Calculations on Mo1 S4 Se4 W3 in No. 6 (-1.5% uniaxial strain along [010]) with GFN1-xTB (tight binding) yield a hole eff. mass (directional harmonic avg.) of 0.802 m_e, an elastic strain energy of 2.336 meV atom⁻¹ and a σ (uniaxial, tension positive) of -2.804 GPa.
With Stillinger-Weber (force field), we obtain for Cd4 S1 Se2 Te1 in No. 156 (+1% biaxial strain in the (0001) plane) a wavenumber of the lowest-lying optical phonon at the Brillouin zone centre (negative if imaginary) of 46.10 cm-1.
Calculations on Cs3YBr6 in Fm-3m (at 6 GPa) with PBE0 yield a theoretical minimum vertical band gap of 6.272 eV.
Calculations on NiPt in Pm-3m with GGA-PBEsol (remark: doubtful: it includes the strain energy of another functional's geometry) yield an energy difference ΔE with respect to the P2 phase of 45.99 meV atom⁻¹.
With GGA-PBEsol, we obtain for Ag1 La1 O7 Ta2 in No. 123 a lattice parameter a of 3.820 Å, a cell length c of 10.94 Å, a calculated density of 7.500 g/cm³ and a mean nearest-neighbour (NN) spacing of 2.097 Å.
Calculations on Nb5Si3 in P63/mcm with SevenNet-l3i5 (machine-learned potential) yield a cell volume per atom of 16 Å3/atom. Experimentally, Nb5Si3 (I4/mcm) has a volume of 16.03 Å³/atom (diffraction).
With GW (G0W0 from PBE), we obtain for AlN in P63/mmc (at 3 GPa) a theoretical minimum vertical band gap of 3.973 eV. Experiment gives AlN (F-43m) a smallest direct gap of 5.93 eV (film, spectroscopic ellipsometry).
With r²SCAN, we obtain for Ca3 Cu2 O6 Zn1 in No. 10 a ΔEf of -2.1 eV atom⁻¹.